{"formula": "InIrLi2", "sg": "I4/mmm, tetragonal", "xc": "DFT (r2SCAN)", "E_f [eV atom⁻¹]": -0.26}
{"formula": "perovskite ScVO3", "case": "+1% [010] uniaxial strain", "xc": "DFT (r2SCAN)", "V/N [Å3/atom]": 10.2}
{"formula": "Cr8Al", "sg": "I4/mmm", "case": "-0.5% uniaxial strain along [001]", "xc": "PET-OMat-S (machine-learned potential)", "V/N [Å3/atom]": 11.8}
{"formula": "HfZrSi2O8", "sg": "Pm, monoclinic", "case": "constrained to the HfZrTi2O8 lattice", "xc": "DFT-PBEsol", "remark": "doubtful", "electron effective mass m* [m₀]": 2.19}
{"formula": "Sc2W2BC2", "sg": "P1, triclinic", "xc": "SevenNet-0 (machine-learned potential)", "lowest Γ-point phonon frequency excluding acoustic modes (imaginary reported as negative) [1/cm]": 75.11}
{"formula": "PtZn2Ge", "sg": "P63/mmc, hexagonal", "xc": "DFT (r2SCAN)", "ρ_calc [g cm⁻³]": 10.40, "average nearest-neighbor distance [Å]": 2.545, "a [Å]": 4.295, "unit-cell edge length c [Å]": 7.966, "average of the 11 shortest interatomic distances from the Pt site [Å]": 2.697}
{"formula": "LaSc2ZnN", "sg": "P4/mmm, tetragonal", "xc": "PBEsol+U+D3(BJ)", "V/N [Å3/atom]": 18.8}
{"formula": "β-NiMn", "case": "+1% equibiaxial strain in (001)", "xc": "MACE-MPA-0 (machine-learned potential)", "V/N [Å3/atom]": 12.7, "measured": "unstrained NiMn (Pm-3m): volume 13.23 Å³/atom (diffraction)"}
{"formula": "YMnB4", "sg": "Pbam, orthorhombic", "xc": "DFT-PBE", "net magnetic moment μ [μB per atom]": 0.15}
{"formula": "CaVI4", "sg": "P2/m, monoclinic", "xc": "PET-OMat-S+D3(BJ) (machine-learned potential)", "Hill-averaged shear modulus GH [GPa]": 10.21, "VRH Young's modulus [GPa]": 25.62, "νH": 0.255}
{"formula": "Hf8Cr", "sg": "I4/mmm", "xc": "hybrid DFT (HSE06)", "V/N [Å3/atom]": 21.7}
{"formula": "BiSc3O6", "sg": "R-3", "case": "on the lattice of YSc3O6", "xc": "hybrid DFT (HSE06)", "average nearest-neighbor distance [Å]": 2.065, "average of the 6 shortest interatomic distances from the Bi site [Å]": 2.338}